In2O3 [P3121], -0.5% biaxial strain in the (11-20) plane; DFT (PBEsol) (remark: doubtful: the gap is so narrow that the bands may be inverted); electron effective mass: 0.13 m_e [observed: unstrained In2O3 (cubic, Ia-3): electron mass 0.3 m_e]
hexagonal-diamond Ge [P6_3/mmc]; DFT (PBE); volume: 23.9 Å³/atom [observed: Ge (Fd-3m): volume 22.64 Å³/atom (298 K, diffraction)]
A-La2O3; DFT (PBE); static dielectric constant: 30.8 [observed: static permittivity 30 (approximate)]
MoReS2Se2 [P-6m2], (0001) plane strained biaxially by -0.8%; PBE+D3(BJ); strain normal to the (0001) plane: 0.577 %
HfZrGe2O8 [Cm]; DFT (PBEsol); lowest optical phonon at the zone centre (negative if imaginary): 101.5 cm⁻¹; mean electronic relative permittivity: 4.111; long-wavelength refractive index (mean over directions): 2.027
NiAs-type CrTe, (11-20) plane strained biaxially by +2.4%; DFT (PBEsol); strain normal to the (11-20) plane: -1.549 %
lanthanum lutetium gallium oxide (LaLuGa2O6) [I-42m]; DFT (r2SCAN); calculated smallest direct gap: 4.377 eV
B6N5As [Cm]; TPSS (remark: doubtful: it includes the strain energy of another functional's geometry); formation energy: -0.74 eV/atom
iron germanide (Fe3Ge) [Pm-3m]; PW91 (remark: without LO-TO splitting); highest zone-center phonon: 273 cm-1
magnesium zinc oxide (MgZn2O3) [Cm], (001) plane strained biaxially by -1.5%; rigid-ion Morse (force field); volume: 11.6 Å³/atom
Pb2SSe [P4/nmm]; revTPSS; hole mass (harmonic mean over directions): 0.127 m_e
Fe4CoPtNi2 intermetallic [P4/mmm]; DFT (PBEsol); volume: 11.5 Å³/atom